DFT results

Experiment gives LiNbO3 (R3c) a volume of 10.55 Å³/atom (diffraction). Calculations on ferroelectric LiNbO3 (R3c) with PET-OMAD-S+D3(BJ) (machine-learned potential) yield a cell volume per atom of 10.2 A^3/atom.
Calculations on Fe2P-type Pt2Ge (P-62m, no. 189) with PBE (remark: doubtful: it includes the strain energy of another functional's geometry) yield a formation enthalpy of -0.31 eV per atom.
With PBE, we obtain for ZrCoH3(100) surface (Cmcm, no. 63) (5.3 Å thick) an electronic DOS in a window of about ±0.2 eV centered on the Fermi energy of 0.401 states/eV per atom, a degree of spin polarisation around EF of 1.08 % and a largest on-site spin moment of 0.939 μB.
With PBE+D3(BJ), we obtain for NbW3S4Se4 (Cm, no. 8) a D_calc of 7.984 g/cm3, a ⟨dNN⟩ of 2.456 angstrom, a unit-cell parameter a of 25.30 angstrom, a unit-cell edge length b of 3.255 angstrom, a c-axis lattice parameter of 5.635 angstrom and an angle β between the conventional lattice vectors a and c of 102.6 °.
With PBE, we obtain for Nb3CN2 (P-6m2, no. 187) a unit-cell parameter a of 2.991 angstrom, a c-axis lattice parameter of 8.611 angstrom, a D_calc of 7.931 g/cm3, a ⟨dNN⟩ of 2.232 angstrom and a separation of the closest pair of atoms of 2.226 angstrom.
Calculations on GeSnSSe(11-20) surface (R3m, no. 160) (8.0 Å thick) with PET-OMat-S (machine-learned potential) yield an E_surf of 0.16 J m⁻².
With r2SCAN, we obtain for vacancy-ordered double perovskite Rb2PdCl6(111) surface (Fm-3m, no. 225) (17.1 Å thick) a ⟨dNN⟩ of 2.585 angstrom, a slab thickness d between the centres of the outermost atoms of 14.20 angstrom and a separation of the closest pair of atoms of 2.328 angstrom.
Calculations on Ga5P2As3 (R3m) with r2SCAN yield a cell volume per atom of 21.7 A^3/atom.
Calculations on In2AlPAs2 (Pm) with PBEsol yield a cell volume per atom of 25.4 A^3/atom.
With optB88-vdW, we obtain for Ta2AsP(010) surface (Imm2, no. 44) (6.7 Å thick) a calculated energy band gap of 0.00 eV.
Calculations on Mg4Sb2O (I4/mmm, no. 139) with vdW-DF (remark: doubtful: it includes the strain energy of another functional's geometry) yield a formation enthalpy of -1.03 eV per atom.
With PBE, we obtain for NbPS(001) surface (Immm, no. 71) (5.9 Å thick) a WF of 5.16 eV.
Calculations on Ti2SnGeO8(001) surface (Immm, no. 71) (9.8 Å thick) with PBEsol yield a ⟨dNN⟩ of 1.889 angstrom, a slab thickness d between the centres of the outermost atoms of 8.956 angstrom and a separation of the closest pair of atoms of 1.815 angstrom.
Calculations on a neutral Ga vacancy (site 4 of 5) in Ga5AlP3Sb3 (P3m1) (36-atom cell) with PBE+D3 (remark: doubtful: the moment doesn't fit the electron count, so bands are partly filled on this k-mesh) yield a total spin magnetic moment of the cell of 1.131 μB and a largest on-site spin moment of 0.391 μB.
With r2SCAN, we obtain for CoPd(110) surface (Pmmm, no. 47) (8.5 Å thick) a net magnetic moment μ of 1.14 μ_B/atom.
Calculations on Bi substituting for Si in NiSi2 (Fm-3m) (25% Bi) with LAK yield an electronic DOS in a window of about ±0.4 eV centered on the Fermi energy of 0.410 states/eV per atom.